Simulation summary

When an atomically thin sheet of As$_{2}$Se$_{3}$ is calculated with HSE06@PBE, the calculated smallest direct gap is 1.373 eV.

When WMo$_{3}$S$_{8}$ [#25] (biaxial ε$_{∥}$ = +3%, (010) plane) is calculated with rSCAN, the electron effective mass is 0.58 m₀.

We ran r²SCAN on AlB2-type TiB$_{2}$ [#191] and found that its density of states within about 0.2 eV of the Fermi energy is 0.135 states/eV per atom.

We ran GGA-PBE on PbGeSi10 [Cm] and found that its formation energy is 0.12 eV atom⁻¹.

When TiMoSi$_{2}$ [#25] is calculated with SCAN, the formation energy is -0.37 eV atom⁻¹.

We ran GGA-PBE on MnHfO3 [R3c] (-0.75% biaxial strain in the (0001) plane) (remark: doubtful) and found that its electron effective mass is 2.03 m₀.

Measurements on ZnTe (F-43m) find a band gap of 2.39 eV (2 K). When ZnTe [F-43m] is calculated with HSE06, the calculated smallest direct gap is 1.973 eV.

When CdZnSi2S6 [R3] (+1.12% shear strain between [11-20] and [1-100]) is calculated with RPBE, the calculated E$_{gap}$ is 1.59 eV.

We ran PET-OMat-S (machine-learned potential) on La4Ni3O10 [I4/mmm] (-0.8% biaxial strain in the (001) plane) and found that its E$_{strain}$ is 1.522 meV atom⁻¹ and its mean in-plane stress σ$_{∥}$ (positive = tensile) is -2.496 GPa.

We ran PBE+U on RbVReO6 [Ima2, #46] and found that its magnetic moment per atom is 0.11 μB per atom.

When Ba$_{2}$FeTeO$_{6}$ [#123] (ordered, space group P4/mmm, 33% unlike pairs) is calculated with MACE-MPA-0 (machine-learned potential), the configurational energy (Fm$\bar{3}$m ordering taken as zero) is 78.38 meV atom⁻¹.

When cubic Na$_{3}$SbSe$_{4}$ (biaxial ε$_{∥}$ = -2.4%, (001) plane) is calculated with GGA-PBE (remark: doubtful), the ε$_{∞}$ (isotropic average) is 6.241 and the long-wavelength refractive index n$_{∞}$ averaged over polarisation directions is 2.498.